Simulation summary

Calculations on monoclinic Re2NbMo in No. 12 with DFT-r2SCAN yield a volume per atom of 15.7 Å3/atom.
Calculations on tetragonal ordered PbZr0.5Ti0.5O3 in No. 123 (under an applied pressure of 9 GPa) with r2SCAN+rVV10 yield a volume per atom of 12.7 Å3/atom.
Calculations on monoclinic Zn3GeO4 in No. 8 (under an applied pressure of 4 GPa) with DFT-PBEsol yield a volume per atom of 12.2 Å3/atom.
Calculations on rhombohedral CdGeBr6 in No. 146 with PET-OMAD-S+D3(BJ) (machine-learned potential) yield a volume per atom of 27.0 Å3/atom.
Calculations on diamond-cubic Ge in Fd-3m with r2SCAN+rVV10 yield a volume per atom of 22.6 Å3/atom. Experiment gives Ge (Fd-3m) a volume of 22.64 Å³/atom (298 K, diffraction).
With DFT-PBEsol, we obtain for hexagonal SnAl2CdO6 in No. 187 a volume per atom of 12.3 Å3/atom.
Calculations on monoclinic ordered Ta0.5Nb0.5W in No. 10 (under uniaxial strain of -1.5% in the [010] direction) with DFT-PBE yield a volume per atom of 16.9 Å3/atom.
With DFT-PBEsol, we obtain for cubic ordered GaSb0.75As0.25 in No. 215 a volume per atom of 27.1 Å3/atom.
Calculations on tetragonal NaInO in No. 123 with SevenNet-l3i5 (machine-learned potential) yield a volume per atom of 16.5 Å3/atom.
With DFT-PBEsol, we obtain for cubic ordered Cd0.5Mg0.5Ga2O4 in No. 216 a volume per atom of 11.0 Å3/atom.
With SevenNet-l3i5 (machine-learned potential), we obtain for hexagonal InNi2 in No. 194 a volume per atom of 14.0 Å3/atom. As measured, it has a volume of 13.56 Å³/atom (diffraction).
With DFT (LDA), we obtain for GeSiCSn in P3m1 (-2.4% uniaxial strain along [11-20]) a volume per atom of 17.4 Å3/atom.